Calculated properties

Formula  Symmetry  Case  Functional  Calculated bandgap energy [eV]  measured
B2GaN2P  P3m1  cell parameters taken from AlB2N2P  HISS  0.00  -
Al2Ti  Cmmm  +6.75% [100]/[001] shear strain  HSE  0.00  -
beta-strontium cyanamide  R-3m  +5.4% [11-20]/[0001] shear strain  SCAN  3.44  -
MgS3Se3Zn5  P3m1  cell parameters taken from CdZn5S3Se3  HSE  2.53  -
Rb3AuI4  Cmmm  -  WC  2.39  -
ordered Ga0.4Al0.6P0.8As0.2  Imm2  pressurized to 2 GPa  evGW0@r2SCAN  2.14  -
I6MgPb2  C2/m  -  HISS  3.36  -
LiO (lithium peroxide)  P-62m  under uniaxial strain of +3% in the [1-100] direction  PBEsol0  4.78  unstrained LiO (P63/mmc): optical gap = 3.0 eV (powder, 295 K, UV/Vis diffuse reflectance)